Computed values

crystal	symmetry	experiment	functional	remark	result
minium (Pb3O4)	-	formation enthalpy = -718.4 kJ/mol (298.15 K)	HSE06+D3	-	formation energy -0.98 eV/atom
CsCl-type TmZn	-	a = 3.515 Å (CsCl type, X-ray powder diffraction)	PBE0	-	cell parameter a 3.523 Å
marcasite FeTe2	-	formation enthalpy = -17.2 kcal/mol (298 K)	PBE+D3	-	formation energy -0.25 eV/atom
CsYHgSe3	Cmcm	volume = 30.65 Å³/atom (153 K, diffraction)	r²SCAN+D3	-	V/N 31.0 Å^3/atom
Sm-211 (BaSm2CuO5)	-	-	PBEsol	4f moments left out	m_spin(Cu) 0.53 Bohr magnetons
pyrite FeS2	Pa-3	volume = 13.24 Å³/atom (diffraction)	r²SCAN-L	-	V/N 13.3 Å^3/atom
ceria (CeO2)	Fm-3m	a = 5.405 Å (fluorite, 90 K, synchrotron powder XRD)	LAK	-	cell parameter a 5.495 Å
wolframite-type MgMoO4	P2/c	MgMoO4 (C2/m): static permittivity = 7 (polycrystal, microwave measurement)	PBE	-	static dielectric constant κ 16.1
LuCo3	R-3m	-	PBE	-	V/N 14.1 Å^3/atom
HfAg	P4/nmm	-	optB86b-vdW	-	formation energy -0.14 eV/atom
Ca3Fe2Si3O12	Ia-3d	volume = 10.96 Å³/atom (diffraction)	PBE	-	V/N 11.3 Å^3/atom
monoclinic ZnAs2	-	a = 9.287, b = 7.691, c = 8.01 Å (X-ray diffraction, on the paper's own axes)	vdW-DF3-opt2	-	cell parameter a 9.297 Å; b 7.716 Å; unit-cell parameter c 8.062 Å; lattice parameter β 102.53 degrees
kyawthuite (BiSbO4)	C2/c	volume = 12.86 Å³/atom (293 K, diffraction)	B3LYP	-	V/N 13.9 Å^3/atom
SrGa2S4	Fddd	-	PBEsol	-	formation energy -1.21 eV/atom
β-LiGaO2	-	a = 5.406, b = 6.38, c = 5.013 Å (beta, orthorhombic, Pna2_1 setting, X-ray powder diffraction, on the paper's own axes)	BLYP	-	cell parameter a 5.500 Å; b 6.472 Å; unit-cell parameter c 5.134 Å
MnGa4	Im-3m	Debye temperature = 389 K (cubic PtHg4 type, calorimetric, relaxation calorimetry)	vdW-DF2	-	longitudinal sound velocity 4.59 km/s; transverse sound speed c_T 2.83 km/s; Debye temperature 345 K
ErPO4	I41/amd	-	LDA	the highest of several in any direction	long-wavelength LO phonon frequency ω_LO 1194 1/cm
CoS2	Pa-3	ordered moment = 0.882 μB (pyrite type, single crystal, for Co, 20 K, unpolarised neutron diffraction)	AM05	-	m_spin(Co) 0.41 Bohr magnetons
half-Heusler TiNiSb	-	-	PBEsol	-	net magnetic moment μ 0.00 μB/atom
LaB6	Pm-3m	a = 4.157 Å (CaB6 type, single crystal, 298 K, Al-flux grown, X-ray diffraction)	HSE06	-	cell parameter a 4.137 Å
NaCl-type CeN	-	-	rVV10	-	net magnetic moment μ 0.26 μB/atom
MgAgAs-type HfNiSn	-	a = 6.08 Å (half-Heusler, synchrotron powder XRD)	HSEsol	-	cell parameter a 6.020 Å
orthoferrite YbFeO3	Pnma	-	LDA	-	m_spin(Yb) 0.57 Bohr magnetons; m_spin(Fe) 1.11 Bohr magnetons
β-Ga2O3	C2/m	shear modulus = 88 GPa (β, Voigt average from measured single-crystal stiffnesses), Young's modulus = 228 GPa (β, single crystal), Poisson's ratio = 0.295 (β, single crystal)	optB86b-vdW	-	modulus of elasticity in shear (isotropic) 70.6 GPa; tensile modulus (isotropic) 185 GPa; polycrystalline Poisson's ratio ν 0.311; C11 215 GPa; C12 112 GPa; C13 125 GPa